{"compound": "α-cristobalite SiO2", "system": "(100) biaxial strain, ε = +2%", "observed": "unstrained SiO2 (α-quartz, P3121): band gap = 8.9 eV", "method": "PW91", "calculated Eg [eV]": 5.56}
{"compound": "ordered ReS0.5Se1.5", "space_group": "P3m1", "system": "in the unit cell of W2SSe3", "method": "r2SCAN+rVV10", "near-Fermi-level density of states (DOS, window half-width ≈ 0.2 eV) [states/eV per atom]": 0.813}
{"compound": "GeSiCSn", "space_group": "Pmm2", "method": "PBEsol+D3(BJ)", "near-Fermi-level density of states (DOS, window half-width ≈ 0.2 eV) [states/eV per atom]": 0.287, "⟨vF⟩ [10⁵ m/s]": 8.153}
{"compound": "FePdNi", "space_group": "Imm2", "method": "r2SCAN", "near-Fermi-level density of states (DOS, window half-width ≈ 0.2 eV) [states/eV per atom]": 0.577, "⟨vF⟩ [10⁵ m/s]": 4.465, "spin polarisation in the vicinity of the Fermi level [%]": -56.11, "maximum local spin moment [Bohr magnetons]": 3.166}
{"compound": "InGa2AlAs4", "space_group": "P-4m2", "system": "-3.6% uniaxial strain along [100]", "method": "r2SCAN", "lowest Γ-point phonon frequency excluding acoustic modes (imaginary reported as negative) [cm-1]": 54.02}
{"compound": "ordered Sr0.5Ca0.5Zr0.5Ti0.5O3", "space_group": "P4/n", "system": "+2.4% strain applied along the [110] axis", "method": "PBE", "mean atomic volume [Å3/atom]": 13.0}
{"compound": "MoSiC2", "space_group": "P63mc", "method": "MACE-MPA-0 (machine-learned potential)", "lowest Γ-point phonon frequency excluding acoustic modes (imaginary reported as negative) [cm-1]": 80.56}
{"compound": "B2 ScRu", "system": "under 12 GPa pressure", "method": "TPSS", "near-Fermi-level density of states (DOS, window half-width ≈ 0.2 eV) [states/eV per atom]": 0.759, "⟨vF⟩ [10⁵ m/s]": 5.983}
{"compound": "ordered GaP0.5Sb0.5", "space_group": "R3m", "system": "(11-20) biaxial strain, ε = -3.6%", "method": "PBE", "strain energy per atom [meV atom⁻¹]": 26.91, "mean in-plane stress σ∥ (positive = tensile) [GPa]": -4.780}
{"compound": "3C-SiC", "space_group": "F-43m", "observed": "density = 3.2 g/cm³ (β, powder), a = 4.359 Å (β (fcc))", "method": "PBE", "ρ [g/cm^3]": 3.174, "average nearest-neighbour interatomic distance [Å]": 1.896, "lattice parameter a [Å]": 4.378, "d_min(Si–any atom) [Å]": 1.896}
{"compound": "TiTa2NbCo8", "space_group": "P3m1", "method": "PBEsol", "lattice parameter a [Å]": 4.686, "lattice parameter c [Å]": 7.615, "ρ [g/cm^3]": 11.17, "average nearest-neighbour interatomic distance [Å]": 2.455}
{"compound": "Al2O3", "space_group": "R-3", "system": "(0001) biaxial strain, ε = -0.8%", "method": "rigid-ion Morse (force field)", "strain energy per atom [meV atom⁻¹]": 2.213, "mean in-plane stress σ∥ (positive = tensile) [GPa]": -5.200}
{"compound": "SmNi2Si3", "space_group": "P6/mmm", "method": "PBEsol", "formation enthalpy [eV per atom]": -0.68}
{"compound": "ordered ScIn0.5Ga0.5O3", "space_group": "Cm", "system": "+0.75% strain applied along the [010] axis", "method": "PBE", "lattice parameter a [Å]": 11.47, "lattice constant b [Å]": 3.241, "lattice parameter c [Å]": 7.099, "ρ [g/cm^3]": 4.864, "average nearest-neighbour interatomic distance [Å]": 1.993, "min. In–1NN distance [Å]": 2.045}
{"compound": "Cu2AuCl3", "space_group": "P-3m1", "method": "r2SCAN+SOC", "remark": "doubtful: it includes the strain energy of another functional's geometry", "formation enthalpy [eV per atom]": -0.24}
{"compound": "La2OSe2", "space_group": "P21/c", "system": "(001) biaxial strain, ε = -1.6%", "method": "PBEsol", "maximum first-shell La–neighbour separation r_max [Å]": 2.434, "lattice strain perpendicular to the (001) planes [%]": 1.388}
{"compound": "AlNbO4", "space_group": "Cmmm", "method": "PBE", "effective mass of electrons [mₑ]": 0.85}
{"compound": "LiRhPdBi", "space_group": "F-43m", "method": "r2SCAN+rVV10", "near-Fermi-level density of states (DOS, window half-width ≈ 0.2 eV) [states/eV per atom]": 0.673, "⟨vF⟩ [10⁵ m/s]": 4.619}
{"compound": "RuIrNiSi6", "space_group": "I4mm", "system": "under 4.5 GPa pressure", "method": "PBEsol", "calculated Eg [eV]": 0.00}
{"compound": "Ti3W3Ru7", "space_group": "R3m", "system": "+1.2% biaxial strain in the (0001) plane", "method": "PBEsol", "mean atomic volume [Å3/atom]": 15.0}
{"compound": "ZrTiV2O8", "space_group": "C222", "method": "PBEsol", "maximum first-shell V–neighbour separation r_max [Å]": 1.934}
{"compound": "NdMnSn", "space_group": "P63mc", "method": "PBE", "lattice parameter a [Å]": 9.489, "lattice parameter c [Å]": 7.501}
{"compound": "ordered Mo0.5W0.5S2", "space_group": "P-6m2", "system": "(0001) biaxial strain, ε = -2%", "method": "PET-MAD-S 1.6+D3(BJ) (machine-learned potential)", "mean atomic volume [Å3/atom]": 17.3}
{"compound": "Ruddlesden-Popper Ba2PbO4", "space_group": "I4/mmm", "observed": "band gap = 1.7 eV (tetragonal, powder)", "method": "PBEsol", "calculated Eg [eV]": 1.46}
{"compound": "NaTaN2", "space_group": "R-3m", "system": "(0001) biaxial strain, ε = +3%", "method": "HSE06@PBE", "calculated direct gap Eg,dir [eV]": 3.041}
{"compound": "In4HfZrSi2O14", "space_group": "Cm", "method": "PBEsol", "effective mass of electrons [mₑ]": 0.42}
{"compound": "LiNb2O5", "space_group": "Pnma", "method": "optB88-vdW", "remark": "doubtful: a missing or small moment may come from starting with too little spin, or none", "calculated Eg [eV]": 0.00}
{"compound": "ZrN", "space_group": "P63/mmc", "system": "(0001)-plane biaxial strain: +1.6%, cell clamped out of plane", "method": "PET-OMAD-S (machine-learned potential)", "lowest Γ-point phonon frequency excluding acoustic modes (imaginary reported as negative) [cm-1]": 162.7}
{"compound": "KMo3S3", "space_group": "P63/m", "system": "-0.5% biaxial strain in the (0001) plane", "method": "PET-OMAD-S+D3(BJ) (machine-learned potential)", "mean atomic volume [Å3/atom]": 18.6}
{"compound": "TiBiFe2O6", "space_group": "R3", "system": "at 12 GPa", "method": "PET-OMat-S (machine-learned potential)", "mean atomic volume [Å3/atom]": 10.9}
{"compound": "La2NiZnS6", "space_group": "R-3", "system": "at 1 GPa", "method": "PBE", "relative change in volume ΔV/V0 [%]": -1.262}
{"compound": "Li4TaCo3O8", "space_group": "R-3m", "system": "-4.5% strain applied along the [0001] axis", "method": "PBEsol", "maximum local spin moment [Bohr magnetons]": 2.680, "stress along the uniaxial loading direction (positive for tension) [GPa]": -9.068}